Cu2SBr in I-42d / HSE06 / magnetic moment 0.2 μB per atom
BaNb4O6 in P4/mmm / linear response in r2SCAN / λep (r2SCAN, with any SOC correction) 0.26
Hg4In5Te in C2/m / r2SCAN / B0 34 GPa
Co2Ni3 in I4/mmm / r2SCAN / magnetic moment 1.2 μB per atom
CdSiP2 in I-42d, (102) surface / r2SCAN / surface energy per unit area 0.8 J m⁻²
GaTi3N2 in P63/mmc / r2SCAN / minimum over directions of the phonon-limited resistivity ρ at 300 K (r2SCAN, with SOC correction if any) 74.18 micro-ohm cm
LiInTeS in I212121 / strained cells' levels (r2SCAN, without spin-orbit coupling) / hole deformation potential 1.4 eV
Rb2Sc2In2O7 (0001) surface in P-31m / r2SCAN / surface energy per unit area 0.8 J m⁻²
Cu5V2O10 in P21/c, gap: HSE06, wavelength: 589, thickness: 30 / r2SCAN+U with independent particles and HSE06's gap, at long wavelengths / static refractive index in the independent-particle approximation 2.23 / long-wavelength birefringence in the independent-particle approximation 0.125
wurtzite ZnTe in P63mc / r2SCAN+rVV10 / B0 52 GPa [expt.: ZnTe (F-43m): bulk modulus 51 GPa]
LiSrSb2 in P4/nmm / Meep, on r2SCAN+rVV10 / extinction ratio of the wire grid at 365 nm 17.9 dB / WGP transmission T (λ = 365 nm) 68 %
Zr2As3Se in P4mm / PBEsol / magnetic moment 0.0 μB per atom
Ba3Ge2P4 in P21/c / r2SCAN, of the electrons alone, at long wavelengths / optical birefringence 0.240 / RI 3.048
M-type LuTaO4 in C2/c / HSE06 / theoretical electronic band gap 5.8 eV
In2TiO5 in Pnma / HSE06 / theoretical min. direct gap 3.71 eV
Sc3AlO6 in R-3 / r2SCAN / κ_lat along the a axis at 300 K from the phonon Boltzmann equation in r2SCAN 17.97 W/m·K / lattice contribution to the thermal conductivity along b at 300 K (Boltzmann transport, r2SCAN meta-GGA) 17.97 W/m·K / c-axis κ_lat at 300 K from first-principles Boltzmann transport (r²SCAN) 15.67 W/m·K / phonon mean free path at 50% cumulative lattice thermal conductivity at 300 K (BTE, r2SCAN) 59.9 nm / average LTC at 300 K excluding isotope scattering, from r2SCAN Boltzmann transport calculations 17.21 W/m·K / proportion of heat-carrying phonon scattering due to four-phonon interactions in an r2SCAN BTE calculation at 300 K 2.2 %
Ti2ZnB2 in Cmmm / r2SCAN / B0 177 GPa
breyite (CaSiO3) in P-1 / Boltzmann equation in r2SCAN / proportion of κL due to wave-like phonon tunnelling at 300 K (Boltzmann equation, r2SCAN) 16.52 % / maximum-to-minimum directional phonon thermal conductivity ratio at 300 K from the r²SCAN functional 1.58 / minimum over directions of the r2SCAN lattice thermal conductivity (LTC) at 300 K 2.34 W/m·K / mean relative phonon linewidth at 300 K (r2SCAN) 2.0 % / r2SCAN BTE lattice thermal conductivity at 300 K, averaged over x, y and z 2.97 W/m·K [expt.: thermal conductivity 4.03 W/(m K) (wollastonite, polycrystal, 298 K, average over crystal orientations)]
Ag2InGaS4 in I-42m, temperature: 50 / HSE06 / lattice thermal conductivity along the c axis at 50 K (BTE, HSE06) 17.63 W/m·K
1T-VSe2 / Meep, on r2SCAN+rVV10 / extinction ratio of the wire grid at 365 nm 27.5 dB / WGP transmission T (λ = 365 nm) 66 %
Sr4GaSi3 in Amm2, spin-orbit: if heavy / isotropic Eliashberg theory in r2SCAN / isotropic Migdal–Eliashberg critical temperature 0.0 K
HoCo4Ni in P-6m2 / r2SCAN+DMFT at 600 K with a fixed double counting, paramagnetic, from the conductivity under 0.5 eV / effective plasma frequency ωp from the DMFT optical spectral weight below 0.5 eV 5.18 eV
Ba4Nb3O10 in I4/mmm / linear response in r2SCAN / total EPC strength 0.23
V3O2Te4 (20-1) surface in C2/m / r2SCAN / surface energy per unit area 0.0 J m⁻²
Y2Fe12Co5 in R-3m / r2SCAN / magnetic moment 2.1 μB per atom
CuGaSeS in Cc / HSE06 / theoretical electronic band gap 1.7 eV [expt.: CuGaSeS (I-42d): optical gap 1.92 eV (temperature not clearly stated, probably 77 K, absorption)]
YPd5Sn in P4/mmm / the Boltzmann equation for a metal (on r2SCAN's electron-phonon coupling, with PBEsol's spin-orbit correction) / electronic mean free path ℓ at T = 300 K from r²SCAN, with any spin–orbit coupling correction included 35.4 nm / phonon-limited electrical resistivity at 300 K 7.42 micro-ohm cm / ρ(300 K) for 8 nm × 8 nm wire (r2SCAN, SOC-corrected where applicable) 31.3 micro-ohm cm / r2SCAN Drude scattering time τ of electrons at 300 K, including any SOC correction 41.3 fs / resistivity anisotropy ρ_max/ρ_min (r2SCAN, with any spin-orbit correction) 1.13 / minimum over directions of the phonon-limited resistivity ρ at 300 K (r2SCAN, with SOC correction if any) 7.14 micro-ohm cm
PrGaTe2 in Pmc21 / r2SCAN+rVV10 / enthalpy of formation -1.1 eV per atom
half-Heusler ZrIrSb / G0W0 with spin-orbit coupling / theoretical electronic band gap 1.8 eV [expt.: optical gap 1.9 eV (diffuse reflectance)]
Ba2TmNbO6 in Fm-3m / r2SCAN / enthalpy of formation -3.4 eV per atom
Sb3OTe3 in P63/m / r2SCAN+rVV10 / enthalpy of formation -0.3 eV per atom
Ag2BiCuSe4 in I-4 / r2SCAN, for the best-conducting or the mean polarisation (remark: above a zero of ε1 at 1.28 eV that is too damped to count) / lowest plasmon resonance energy (max-conductivity or avg. polarization) 14.78 eV